First-principles data

[TPSS] In7Sn (P-6m2): volume = 26.5 Å³ per atom
[GGA-PBE] Gd2O2Se (P-3m1), uniaxially strained by -2.4% along [0001]: volume = 18.1 Å³ per atom; vs experimental value: unstrained Gd2O2Se (P-3m1): volume 17.81 Å³/atom (diffraction)
[rev-vdW-DF2] B3Ga2N6Sc (R3), at 3 GPa: volume = 10.4 Å³ per atom
[SevenNet-0 (machine-learned potential)] C7Hf2Ta5 (I4/mmm): volume = 11.6 Å³ per atom
[GGA-PBEsol] InGa2P3 (P3m1), -3% uniaxial strain along [0001]: volume = 21.5 Å³ per atom
[SevenNet-l3i5+D3(BJ) (machine-learned potential)] HgMgTe3Zn (Imm2), -2% (001) biaxial strain: volume = 31.7 Å³ per atom
[GFN1-xTB (tight binding)] GeSn (R3m): volume = 28.7 Å³ per atom
[GGA-PBEsol] C2MoV (P-3m1): volume = 9.7 Å³ per atom
[DFT-LDA] CoNi6Pt7 (C2/m): volume = 12.6 Å³ per atom
[Stillinger-Weber (force field)] Cd2S3Te2Zn3 (R3m), +0.5% (11-20) biaxial strain: volume = 25.1 Å³ per atom
[MACE-MPA-0 (machine-learned potential)] rutile O2Pd: volume = 11.4 Å³ per atom
[r2SCAN+D3(BJ)] S8TaW3 (Pmm2), -1% (010) biaxial strain: volume = 18.0 Å³ per atom
[revPBE] C2NbTi (P4/mmm): volume = 10.9 Å³ per atom
[r²SCAN] As5B4Ga (Cm): volume = 15.3 Å³ per atom
[r²SCAN] SV (Cmcm): volume = 13.2 Å³ per atom; vs experimental value: SV (P63/mmc): volume 14.21 Å³/atom (diffraction)
[GGA-PBE] InAl2Sb3 (Imm2): volume = 32.1 Å³ per atom
[PET-MAD-S 1.6 (machine-learned potential)] HfO8Zr3 (I-42m), +0.75% (001) biaxial strain: volume = 11.4 Å³ per atom
[CHGNet 0.3.0 (machine-learned potential)] MgS (P6_3mc): volume = 23.1 Å³ per atom; vs experimental value: MgS (Fm-3m): volume 17.61 Å³/atom (diffraction)
[GGA-PBE] As2GaIn (Cm), uniaxially strained by +1.2% along [100]: volume = 26.8 Å³ per atom
[r²SCAN] Bi2In2Ni3 (C2/m): volume = 19.6 Å³ per atom
[GGA-PBE] WMo (Imma): volume = 16.0 Å³ per atom
[SevenNet-l3i5 (machine-learned potential)] CoNiF4 (P21/c): volume = 11.9 Å³ per atom
[SCAN] Cd3SSeTe (P3m1): volume = 29.4 Å³ per atom
[MACE-MPA-0 (machine-learned potential)] S3TeZn4 (Cm), at 2 GPa: volume = 21.7 Å³ per atom
[rev-vdW-DF2] Ge2SSe (P21/m), +1.2% biaxial strain in the (001) plane: volume = 22.7 Å³ per atom
[PET-OMat-S (machine-learned potential)] GdNaS2 (R-3m): volume = 23.5 Å³ per atom; vs experimental value: volume 23.16 Å³/atom (293 K, diffraction)
[PET-OMat-S (machine-learned potential)] Cd2CrO4 (I4/mmm), at 15 GPa: volume = 11.1 Å³ per atom
[GGA-PBE] SnSi2C3 (P3m1), -2% biaxial strain in the (0001) plane: volume = 12.3 Å³ per atom
[r²SCAN] GeSi (Cm), at 1.5 GPa: volume = 21.1 Å³ per atom
[GGA-PBEsol] LaLiMo2O8 (I-4), at 4 GPa: volume = 12.4 Å³ per atom
[rev-vdW-DF2] Sc2Ge2Te5 (P-3m1), +1.5% biaxial strain in the (0001) plane: volume = 29.1 Å³ per atom
[GGA-PBEsol] PdNi (Imma): volume = 12.7 Å³ per atom